Compound  Space group  Case  Method  Remark  Result  expt.
Sc2Pt  Pnma  -  G0W0 from r²SCAN  -  inelastic lifetime τ of 2 eV electrons in the G0W0 approximation 3.6 fs; single-shot GW inelastic MFP of excited electrons at 2 eV 0.5 nm; single-shot GW inelastic MFP of excited electrons at 5 eV 0.2 nm; G0W0 hole lifetime at 2 eV 1.9 fs; hole IMFP at 2 eV (G0W0) 0.7 nm  -
In3AsP2  Cc  -  r²SCAN+rVV10  -  B0 67 GPa  -
Li2SrBr4  Pnma  (001)-oriented surface  r²SCAN+rVV10  -  ionization potential 7.07 eV  -
Bi2GeO5  Cmc21  -  r2SCAN meta-GGA  -  V/N 14.7 Å³/atom  volume 14.46 Å³/atom (diffraction)
Bi2Sb2Te3Se3  R3m  -  r²SCAN+rVV10, from the elastic constants  -  longitudinal sound velocity vl (polycrystalline average) 2.90 km s⁻¹; shear-wave speed in the polycrystal 1.69 km s⁻¹; Debye temperature (TD) derived from the elastic tensor 171 K  -
KCrV2O7  P2/c  -  r²SCAN+U  without scattering by spins  a-axis lattice thermal conductivity κ_lat at room temperature (r2SCAN+U, phonon BTE) 1.33 W/m-K; r2SCAN+U phonon thermal conductivity in the b direction at room temperature from the Boltzmann transport equation 4.60 W/m-K; phonon thermal conductivity in the c direction at room temperature from the BTE with r2SCAN+U force constants 5.86 W/m-K; maximum directional κL at room temperature from the r2SCAN+U phonon Boltzmann transport equation 5.86 W/m-K; κl,avg (300 K, isotopically pure, BTE, r²SCAN+U) 3.90 W/m-K  -
D019 Co3Pt  P63/mmc  (20-21)-oriented surface  r2SCAN meta-GGA  -  vacuum work function 4.84 eV  -
AgMg2AlTe4  I-42m  (102)-oriented surface  r2SCAN meta-GGA  -  surface energy 0.37 J/m2  -
V2Si2O7  P-1  -  HSE06, on the structure from r²SCAN+U  -  ε∞ 3.54  -
Al11O15N  P1  -  r2SCAN meta-GGA  -  calculated density 3.69 g/cc; signed distance to the hull of all other phases (positive above) 53 meV per atom; cohesive energy 6.35 eV/atom  -
Y3GeS2  P-3m1  -  phonons alone in r²SCAN, at 300 K  -  electron λ_mfp (300 K, r2SCAN, any SOC correction applied) 6.3 nm; phonon-limited electrical resistivity at room temperature (r2SCAN, including any spin-orbit correction) 36.94 μΩ-cm  -
Cu2ZnSiSe2S2  C2  -  HSE06 hybrid DFT  -  computed E_gap 2.46 eV  -